Simulation summary

Q: What does PET-OMat-S (machine-learned potential) give for Ta2O5 [Pmm2] (under uniaxial strain of -0.5% in the [001] direction)?
A: The mean atomic volume is 13 Å3/atom.
In experiments on unstrained Ta2O5 (Pmmm), the volume is 12.73 Å³/atom (diffraction).

Task: estimate the PET-OMat-S (machine-learned potential) result for HfCoNiSi2 [F222] (chemically ordered, F222).
Answer: mean atomic volume 13 Å3/atom

Task: estimate the PBEsol+D3 result for In2GaAlAs4 [R3m] (under uniaxial strain of -1.5% in the [0001] direction).
Answer: mean atomic volume 25 Å3/atom

Q: What does GGA-PBE give for B2NP [P3m1]?
A: The mean atomic volume is 9 Å3/atom.

Task: estimate the GGA-PBE result for hexagonal Laves phase HfAl2 ((0001) plane strained biaxially by -0.8%).
Answer: mean atomic volume 17 Å3/atom

Task: estimate the SevenNet-l3i5 (machine-learned potential) result for Cr2HfZrN4 [Cmmm] ((001) plane strained biaxially by -4.5%).
Answer: mean atomic volume 10 Å3/atom

Task: estimate the GGA-PBEsol result for ErNi2Si2 [I4/mmm].
Answer: mean atomic volume 14 Å3/atom
Experiment gives ErNi2Si2 (I4/mmm) a volume of 14.84 Å³/atom (295 K, diffraction).

Q: What does r²SCAN give for Zn2HgS2Se [Cm]?
A: The mean atomic volume is 23 Å3/atom.

Q: What does rev-vdW-DF2 give for Ti3Se4Te2 [P-3m1]?
A: The mean atomic volume is 23 Å3/atom.

Task: estimate the CHGNet 0.3.0 (machine-learned potential) result for Ti2InC MAX phase (under an applied pressure of 3 GPa).
Answer: mean atomic volume 15 Å3/atom

Q: What does LDA give for V2CO [R-3m]?
A: The mean atomic volume is 9 Å3/atom.

Task: estimate the GGA-PBE result for La2Ni5Cu5 [Amm2] ((001) plane strained biaxially by -1.5%).
Answer: mean atomic volume 15 Å3/atom

Task: estimate the MACE-MPA-0 (machine-learned potential) result for Cu [I4/mmm].
Answer: mean atomic volume 12 Å3/atom
In experiments on Cu (Fm-3m), the volume is 11.79 Å³/atom (293 K, diffraction).

Task: estimate the PBE+U result for Gd4Ni13B4 [Cmmm].
Answer: mean atomic volume 14 Å3/atom

Task: estimate the GGA-PBE result for B1 NaH.
Answer: mean atomic volume 14 Å3/atom
As measured, it has a volume of 14.53 Å³/atom (diffraction).

Q: What does GGA-PBEsol give for ilmenite-type MgGeO3 [R-3]?
A: The mean atomic volume is 10 Å3/atom.
Measurements on it find a volume of 9.67 Å³/atom (diffraction).